When BaZnSn (P63/mmc) is calculated with DFT-r2SCAN, the lattice constant a is 4.692 Å, the lattice constant c is 9.982 Å, the density is 5.610 g/cm³, the mean distance to the nearest neighbour is 3.033 Å and the shortest distance between two atoms is 2.709 Å. As measured, it has a = 4.699, c = 9.843 Å (diffraction).

When 2H-WTe2 is calculated with r2SCAN+rVV10, the lattice constant a is 3.545 Å and the lattice constant c is 14.24 Å.

We ran DFT-r2SCAN on Ta2MoCrN4 (P-6m2) and found that its lattice constant a is 2.844 Å, its lattice constant c is 11.30 Å, its density is 11.87 g/cm³, its mean distance to the nearest neighbour is 2.133 Å and its shortest distance between two atoms is 2.067 Å.

When substitutional P on the N site (site 3 of 3) in ordered In0.4Al0.6N (I-4m2) (1 in 25) is calculated with DFT-r2SCAN, the lattice constant a is 3.281 Å, the lattice constant c is 23.39 Å, the mean distance from the doped site to its 4 nearest neighbours is 2.322 Å and the change in volume per atom is 2.455 %.